Simulation summary

According to PET-MAD-S 1.6 (machine-learned potential), Ti4ZnInN2 in P-6m2 (-2% uniaxial strain along [1-100]) (remark: without LO-TO splitting) has a highest Γ-point phonon frequency of 605 1/cm. At the PET-MAD-S 1.6+D3(BJ) (machine-learned potential) level, tetragonal Ca2LiNTe in P4/mmm, #123 shows an elastic stiffness constant C44 of 51.25 GPa, an isotropic Poisson ratio (VRH) of 0.177, a longitudinal sound speed in the polycrystalline material of 5.623 km/s, a speed of sound (shear waves, polycrystal) of 3.521 km/s and an elastic Debye temperature θD of 426.6 K. According to r2SCAN meta-GGA, Ca5Bi2O2 in P4/mmm has an electron effective mass of 0.21 m_0. At the PBEsol+SOC level, rhombohedral Pb2FeLiO6 in R3, #146 shows a total magnetic moment per atom of 0.13 μB/atom. At the PET-OMat-S (machine-learned potential) level, SnSiC in P-3m1 shows an E_form of 0.56 eV atom⁻¹. At the HSE06 hybrid DFT level, tetragonal In4PAs2Sb in P-4m2, #115 shows a volume per atom of 29.3 Å³/atom. According to optB86b-vdW, monoclinic BiMg2Na3O6 in C2/m, #12 has a volume per atom of 11.7 Å³/atom. In the lab, HgTe (F-43m) shows a band gap of 0.0 eV (300 K). At the MN12-SX level, zinc-blende HgTe shows a theoretical Eg of 0.00 eV. According to rVV10, trigonal Se (uniaxially strained by +1.5% along [1-100]) (remark: doubtful: it relaxed to a cell whose proportions differ from the given one's by over 8%) has a frequency of the lowest Γ-point optical mode (negative values denote imaginary frequencies) of 112.2 1/cm. Experimentally, Ti2S (Pnnm) has a volume of 14.72 Å³/atom (diffraction). At the HSEsol level, hexagonal Ti2S in P6_3/mmc, #194 shows a volume per atom of 15.3 Å³/atom. At the vdW-DF-cx level, BiTeF in P3m1 shows an elastic stiffness constant C13 of 30.48 GPa, an elastic stiffness constant C33 of 30.23 GPa, an elastic stiffness constant C44 of 16.85 GPa and an isotropic Poisson ratio (VRH) of 0.310. At the r2SCAN meta-GGA level, Sr2MgTeO6 in C2/m shows a unit-cell edge length a of 9.693 Å, a lattice constant b of 5.596 Å, a lattice parameter c of 5.630 Å, a crystallographic density Dx of 5.646 g/cc, a mean nearest-neighbour distance of 2.063 Å and a ∠(a, c) of the conventional cell of 125.4 degrees. According to MACE-MPA-0 (machine-learned potential), rhombohedral Cd4MgS2Te3 in R3m, #160 has a VRH shear modulus G of 13.74 GPa, a Young's modulus (Voigt–Reuss–Hill average) of 36.92 GPa, an elastic stiffness constant C11 of 61.09 GPa, an elastic stiffness constant C12 of 28.94 GPa, an elastic stiffness constant C13 of 25.72 GPa and an elastic stiffness constant C33 of 70.85 GPa. At the r2SCAN meta-GGA level, MgTiIrAl in F-43m (+1.6% biaxial strain in the (001) plane) shows a crystallographic density Dx of 7.962 g/cc, a mean nearest-neighbour distance of 2.703 Å, a shortest Al–neighbor distance in the first coordination shell of 2.703 Å, a longest center-to-vertex distance in the Al coordination polyhedron of 2.703 Å and a lattice strain Δd/d0 of the (001) planes of -1.854 %. At the PET-OMat-S+D3(BJ) (machine-learned potential) level, tetragonal K3CsH4 in I4/mmm, #139 (ε_biax = +2.4% in the (001) plane) shows a volume per atom of 25.6 Å³/atom. According to LDA+U, tetragonal Fe2ZrSi2 in I4/mmm, #139 (lattice parameters set to GdFe2Si2 values) has a D(E) averaged from about 0.2 eV below to about 0.2 eV above EF of 0.738 states/eV per atom.